Simulation summary

HSE12+SOC run on barium rhodium germanide BaRh₃Ge₂ (space group P6/mmm, No. 191) finished: theoretical band gap Eg = 0.00 eV
rMS-RPBEl run on palladium cobalt nickel germanide PdCo₃Ni₄Ge₄ (space group P3m1, No. 156) finished: theoretical band gap Eg = 0.00 eV
optB88-vdW run on TiSeTe (space group P3m1, No. 156) finished: theoretical band gap Eg = 0.00 eV
GW (G0W0 from PBE) run on ScIr2Hf (space group Fm-3m) finished: theoretical band gap Eg = 0.00 eV
HSE06+D3(BJ) run on Ta2PdS6 (space group C2/m), +1.5% biaxial strain in the (001) plane finished: theoretical band gap Eg = 0.43 eV; vs experiment: Ta2PdS6 (C2/m): band gap = 0.82 eV (nanostructure, 3 layers)
HSE06 hybrid DFT run on Cs₂SnCl₄I₂ (space group I4/mmm, No. 139) finished: theoretical band gap Eg = 2.34 eV
HISS+SOC run on YPt₂B₂C (space group I4/mmm, No. 139) finished: theoretical band gap Eg = 0.00 eV; vs experiment: band gap = 0 eV (LuNi2B2C type, a metal, no gap)
DFT-LDA run on calcium nitride CaN₆ (space group Fddd, No. 70) finished: theoretical band gap Eg = 3.40 eV
PBEsol+DMFT run on lanthanum lutetium copper oxide LaLuCu₂O₅ (space group Cm, No. 8), uniaxial strain ∥ [010]: +3.6% finished: theoretical band gap Eg = 0.00 eV
HSE06 hybrid DFT run on corundum-type Mg₄Ta₂O₉ finished: theoretical band gap Eg = 5.97 eV
HSEsol run on Sc₂BiSbO₆ (space group R3, No. 146) finished: theoretical band gap Eg = 4.16 eV
HSE06 hybrid DFT run on Ni2PtAl3 (space group Cmmm) finished: theoretical band gap Eg = 0.00 eV
HSE12 run on Be₃ZnTe₃S (space group Ima2, No. 46) finished: theoretical band gap Eg = 2.63 eV
HSE06 hybrid DFT run on beryllium nickel silicide BeNi₂Si (space group P4/mmm, No. 123) finished: theoretical band gap Eg = 0.00 eV
HSE06+D3 run on Zr2TiS4Se2 (space group P3m1), +1% uniaxial strain along [11-20] finished: theoretical band gap Eg = 0.75 eV
r2SCAN meta-GGA run on gold tin antimonide AuSnSb (space group P2₁3, No. 198), under biaxial strain of +2% in the (001) plane finished: theoretical band gap Eg = 0.00 eV
r2SCAN meta-GGA run on tantalum cobalt silicide TaCo₄Si₅ (space group P4/mmm, No. 123) finished: theoretical band gap Eg = 0.00 eV
MS2 run on lanthanum iron scandium selenide La₂FeScSe₆ (space group Fm3̄m, No. 225), at a pressure of 1 GPa finished: theoretical band gap Eg = 0.00 eV
r2SCAN meta-GGA run on intermetallic TiCu₅ (space group F4̄3m, No. 216), uniaxial strain ∥ [110]: +1.5% finished: theoretical band gap Eg = 0.00 eV
r2SCAN meta-GGA run on Sr4Ti3O10 (space group I4/mmm) finished: theoretical band gap Eg = 2.27 eV; vs experiment: Sr4Ti3O10 (I4/mmm): band gap = 3.39 eV (film, 49.3 nm, in the basal plane, ellipsometry and reflectivity)
GW (G0W0 from r2SCAN) run on aluminum gallium niobium oxide AlGaNb₂O₈ (space group Cm, No. 8) finished: theoretical band gap Eg = 5.49 eV
LAK run on intermetallic Nb₃Ir₂ (space group P4/mmm, No. 123), in the V₃Ir₂ lattice finished: theoretical band gap Eg = 0.00 eV; vs experiment: unstrained Nb0.6Ir0.4 (alloy): band gap = 0 eV (a metal, no gap)
DFT-LDA run on MnCoGe (space group P63/mmc) finished: theoretical band gap Eg = 0.00 eV
HSE06 hybrid DFT run on titanium niobium carbide TiNb₄C₄ (space group I4/m, No. 87), uniaxial strain ∥ [110]: +1% finished: theoretical band gap Eg = 0.00 eV
r2SCAN meta-GGA run on barium platinum germanide BaPt₃Ge (space group I4mm, No. 107), in the BaAu₃Ge lattice finished: theoretical band gap Eg = 0.00 eV
revTPSS run on ordered GeS₁.₅Se₀.₅ (space group Pm, No. 6), in the Hf₂S₃Se lattice finished: theoretical band gap Eg = 0.35 eV
HSE06 hybrid DFT run on LaYAl2 (space group P4/mmm) finished: theoretical band gap Eg = 0.00 eV
revTPSS run on strontium tin fluoride Sr₂SnF₈ (space group C2/m, No. 12) finished: theoretical band gap Eg = 4.56 eV
DFT-LDA run on intermetallic Ag₃InSnBi (space group R3, No. 146), sheared by +4.5% between the [0001] and [11̄00] axes finished: theoretical band gap Eg = 0.00 eV
HSE06 hybrid DFT run on Y8Fe (space group P-62m) finished: theoretical band gap Eg = 0.00 eV
GW (G0W0 from PBEsol) run on hexagonal Li₃Sb, under biaxial strain of +2.4% in the (0001) plane finished: theoretical band gap Eg = 1.19 eV; vs experiment: unstrained Li3Sb (α, Na3As type, P63/mmc): band gap = 1.0 eV (thermal gap, approximate)
HSE06 hybrid DFT run on tin bismuth niobium oxide Sn₂BiNbO₆ (space group R3, No. 146), uniaxial strain ∥ [112̄0]: +3% finished: theoretical band gap Eg = 2.64 eV